r2SCAN meta-GGA predicts that Zr4CB3 in P2/m has a density of 5.940 g/cm³, a mean distance to the nearest neighbour of 2.410 Å, a lattice constant a of 5.286 Å, a lattice constant b of 3.528 Å, a lattice constant c of 6.136 Å and a β of the conventional cell of 90.09 °.

DFT (PBEsol) predicts that LuY3Ba4O10 in Cm has a volume of 17.9 Å³ per atom.

HSE06 hybrid DFT predicts that ZnPt2Sc in Fmmm has a calculated band gap of 0.00 eV.

r2SCAN meta-GGA gives Ga4SrBaO8 in P-31m (remark: doubtful) a hole mass (harmonic mean over directions) of 3.150 m_e.

GW (G0W0 from HSE06) gives HgMg3S3Te in Pmm2 a calculated smallest direct gap of 2.289 eV.

PBEsol+SOC gives Al4PAs3 in P-4m2 a hole mass (harmonic mean over directions) of 0.282 m_e.

SCAN predicts that CdZnPbBeS4 in I-4 (remark: doubtful: it includes the strain energy of another functional's geometry) has a formation energy of -0.80 eV per atom.

DFT (PBEsol) gives InNi2PdSb in P3m1 (at p = 2.5 GPa) (remark: without LO-TO splitting) a highest zone-center phonon of 283 cm⁻¹.

HSE06 hybrid DFT predicts that SrMg2AsBi in P3m1 has a calculated band gap of 1.10 eV.

DFT (PBEsol) gives Zn3MgS3Te in Pmn21 a formation energy of -0.83 eV per atom.

PET-MAD-S 1.6 (machine-learned potential) predicts that InGeSb in P63mc has a shear modulus (Hill average) of 17.67 GPa, a Young's modulus (Hill average) of 44.57 GPa, an elastic constant C11 of 58.37 GPa, an elastic constant C12 of 22.36 GPa, an elastic constant C13 of 22.77 GPa and an elastic constant C33 of 35.66 GPa.

r2SCAN meta-GGA gives Ni2CoFe in P4/mmm (ε_biax = +2% in the (001) plane, all other strains zero) a mean distance to the nearest neighbour of 2.511 Å, a shortest distance from Fe to its first shell of neighbours of 2.511 Å and a longest distance from Fe to its first shell of neighbours of 2.522 Å.

r2SCAN+D4 gives BeTe in P42/mnm (+1% uniaxial strain along [110]) an energy relative to the unstrained cell of 0.426 meV/atom and a uniaxial stress, positive in tension of 0.588 GPa.

DFT-LDA predicts that CuYOSe in P4/nmm has a static dielectric constant of 18.2.

DFT (PBEsol) gives SrTe in P63/mmc (+1.2% uniaxial strain along [11-20]) an energy relative to the unstrained cell of 0.654 meV/atom and a uniaxial stress, positive in tension of 0.489 GPa.

r2SCAN meta-GGA gives YbCs2Cl4 in I4/mmm (+1.5% equibiaxial strain in (001)) (remark: without LO-TO splitting) a highest zone-center phonon of 224 cm⁻¹.

DFT-LDA gives hexagonal VB2 ([0001], [1-100] shear strain component = +4.5%) a lowest optical phonon at the zone centre (negative if imaginary) of 449.2 cm⁻¹.

HSE06 hybrid DFT gives A15 PtNb3 in Pm-3n a formation energy of -0.50 eV per atom.

r2SCAN meta-GGA predicts that D022 Pd3V (+2% equibiaxial strain in (001)) has a strain normal to the (001) plane of -2.103 %.

DD-r2SCANH predicts that Y2LaCs3S6 in Cm (in the Cs3LaSc2S6 lattice) has a calculated smallest direct gap of 4.219 eV.

MACE-MPA-0 (machine-learned potential) gives CsC8 in P6/mmm a formation energy of -0.17 eV per atom. Experimentally, CsC8 (phase not stated) has a formation enthalpy of -83.2 kJ/mol.

DFT (PBEsol) predicts that ordered Cs0.5Na0.5Cl in P4/nmm has a volume of 32.3 Å³ per atom.

TM predicts that ZnAuAgCl4 in I-4 (remark: doubtful: it relaxed to a cell whose proportions differ from the given one's by over 8%) has a hole mass (harmonic mean over directions) of 3.939 m_e.

PBEsol+D3(BJ) gives ordered Mg0.75Zn0.25O in P-6m2 (+1.5% equibiaxial strain in (0001)) a calculated smallest direct gap of 2.677 eV.

DFT (PBEsol) gives Zn2As2O7 in C2/m (at p = 15 GPa) a calculated band gap of 2.47 eV.

DFT (PBEsol) predicts that scheelite-type HfSiO4 (+1.2% equibiaxial strain in (110)) (remark: without LO-TO splitting) has a highest zone-center phonon of 871 cm⁻¹. Measurements on unstrained HfSiO4 (I41/amd) find a highest zone-centre phonon of 1018 cm⁻¹ (Raman spectroscopy).

HISS predicts that LaAl in Pm-3m has a calculated band gap of 0.00 eV. Experiment gives LaAl (Cmcm) a band gap of 0 eV (a metal, no gap).

HSE06 hybrid DFT gives GaCuRhTi in F-43m (+1.2% equibiaxial strain in (111)) a density of states within about 0.2 eV of the Fermi level of 0.617 states/eV per atom, a mean Fermi velocity of 3.814 10⁵ m/s, an energy relative to the unstrained cell of 3.492 meV/atom and a mean in-plane stress, positive in tension of 3.464 GPa.

CHGNet 0.3.0 (machine-learned potential) predicts that NbMoO4 in P-421m (remark: doubtful: it relaxed to a cell whose proportions differ from the given one's by over 8%) has a shear modulus (Hill average) of 43.89 GPa, a Young's modulus (Hill average) of 121.9 GPa, an elastic constant C11 of 205.1 GPa, an elastic constant C12 of 174.5 GPa, an elastic constant C13 of 155.6 GPa and an elastic constant C33 of 264.1 GPa.

PET-OMAD-S (machine-learned potential) gives C5Si3 in Cm (remark: without LO-TO splitting) a highest zone-center phonon of 993 cm⁻¹.

PET-MAD-S 1.6 (machine-learned potential) gives ordered MoSi0.5Ge1.5 in Amm2 a shear modulus (Hill average) of 152.6 GPa, a Young's modulus (Hill average) of 350.6 GPa, a Poisson's ratio (Hill average) of 0.149, a longitudinal speed of sound in a polycrystal of 6.669 km/s, a transverse speed of sound in a polycrystal of 4.284 km/s and an elastic Debye temperature of 573.4 K.

DFT (PBEsol) predicts that Al2BaSe2Te2 in Cccm (-2% [100] uniaxial strain) (remark: without LO-TO splitting) has a highest zone-center phonon of 400 cm⁻¹.